Computed values

ordered Hf<sub>1.5</sub>Ti<sub>0.5</sub>AlC (space group P-3m1, trigonal), P-3m1 atomic arrangement with 0% mixed pairs by r²SCAN → calculated band gap 0.00 eV
ordered Ga<sub>0.75</sub>Al<sub>0.25</sub>P (space group Amm2, orthorhombic), biaxially strained by -1% in the (001) plane by PBE → longest Al bond length in the first coordination shell 2.372 Å, strain perpendicular to the (001) plane 0.880 %
NiPS<sub>3</sub> (space group C2/m, monoclinic), +1.5% biaxial strain in (001), no Poisson relaxation by r2SCAN0 → calculated lowest direct bandgap 4.224 eV, max. atomic spin moment m<sub>s</sub> 1.653 μ_B [experiment: unstrained NiPS3 (C2/m): band gap = 1.6 eV; unstrained NiPS3 (monoclinic layered honeycomb, C2/m): ordered moment = 1.05 μB (for Ni, quoted from earlier experiment)]
La2ScRuO6 (space group P4/mmm) by PBE → net spin moment 0.09 μB/atom
Zn<sub>2</sub>SiO<sub>4</sub> phase II by SevenNet-0 (machine-learned potential) → volume 11.8 Å^3/atom [experiment: Zn2SiO4 (R-3): volume = 12.52 Å³/atom (diffraction)]
SrAl2ZrO6 (space group P4/mmm) by PBE → conduction-band effective mass 0.63 m_0
spinel CdIn<sub>2</sub>O<sub>4</sub> by SevenNet-0 (machine-learned potential) → enthalpy of formation -1.49 eV/atom
TlAuAs<sub>2</sub> (space group P4/mmm, tetragonal) by PET-MAD-S 1.6 (machine-learned potential) → enthalpy of formation 0.24 eV/atom
ordered Sn<sub>0.25</sub>Si<sub>0.75</sub> (space group P-4m2, tetragonal) by revTPSS → incompressibility 75 GPa
BeO (space group F-43m, cubic), biaxially strained by -0.8% in the (111) plane by PET-OMat-S (machine-learned potential) → volume 7.0 Å^3/atom [experiment: unstrained BeO (P63mc): volume = 6.90 Å³/atom (diffraction)]
ordered Ga<sub>0.5</sub>Al<sub>0.5</sub>P (space group P3m1, trigonal), at a pressure of 2 GPa by PBEsol → volume 19.8 Å^3/atom
CuAu-ordered In<sub>0.5</sub>Ga<sub>0.5</sub>Sb (space group P-4m2, tetragonal), biaxially strained by -2% in the (001) plane by PET-OMAD-S+D3(BJ) (machine-learned potential) → lowest zone-centre optic mode frequency (negative when imaginary) 34.58 cm-1
NaZn<sub>2</sub> (space group P6/mmm, hexagonal), at a pressure of 8 GPa by PBEsol (remark: doubtful) → mean Fermi speed 9.781 10⁵ m/s
Ga<sub>5</sub>NP<sub>3</sub>As (space group Cm, monoclinic) by GFN1-xTB (tight binding) → lowest zone-centre optic mode frequency (negative when imaginary) 63.25 cm-1
Fe<sub>2</sub>ScIn<sub>3</sub>S<sub>8</sub> (space group R-3m, rhombohedral), biaxially strained by +1.5% in the (0001) plane by PBE → net spin moment 0.57 μB/atom
In2Cu3Sn2 (space group C2/m) by PET-OMat-S (machine-learned potential) (remark: doubtful) → VRH shear modulus G 18.85 GPa, E<sub>VRH</sub> 51.52 GPa, polycrystalline Poisson's ratio ν (Hill average) 0.367, v<sub>L</sub> (polycrystal) 3.390 km s⁻¹, v<sub>t</sub> (polycrystal) 1.556 km s⁻¹, elastic Debye temperature θ<sub>D</sub> 192.2 K
HfSnO<sub>4</sub> (space group I4<sub>1</sub>/a, tetragonal) by PW91 → volume 11.7 Å^3/atom
AuIn (space group P3m1), -3% biaxial strain in the (0001) plane by revTPSS → calculated band gap 0.00 eV [experiment: unstrained AuIn (phase not stated): band gap = 0 eV (a metal, no gap)]
ZrV3Si4 (space group Pm) by PET-OMat-S (machine-learned potential) → volume 14.4 Å^3/atom
B<sub>2</sub>Te<sub>5</sub> (space group I4/m, tetragonal) by PET-MAD-S 1.6 (machine-learned potential) → VRH shear modulus G 21.80 GPa, E<sub>VRH</sub> 51.31 GPa, C11 53.64 GPa, C12 -3.90 GPa, C13 14.94 GPa, C33 102.3 GPa
Zr<sub>5</sub>CN<sub>4</sub> (space group C2/m, monoclinic) by MACE-MPA-0 (machine-learned potential) → incompressibility 249 GPa
ordered Ta<sub>0.4</sub>Nb<sub>0.6</sub>N (space group R-3m, rhombohedral) by r²SCAN → enthalpy of formation -1.09 eV/atom
PtNi<sub>3</sub>Ge<sub>2</sub>Si<sub>2</sub> (space group Pm, monoclinic) by PBEsol → mean Pt-site bond distance (CN = 10) 2.599 Å
La<sub>2</sub>Co<sub>3</sub> (space group Cmce, orthorhombic), uniaxial [001] strain of +0.8% by PBEsol → DOS near E<sub>F</sub> (about ±0.2 eV) 0.904 states/eV per atom, spin polarization around the Fermi energy -28.59 %, max. atomic spin moment m<sub>s</sub> 0.796 μ_B, energy relative to the unstrained structure 0.100 meV per atom, σ<sub>uniaxial</sub> (tensile > 0) 0.143 GPa [experiment: unstrained La2Co3 (Cmce): ordered moment = 0.35 μB (powder, for Co, neutron diffraction)]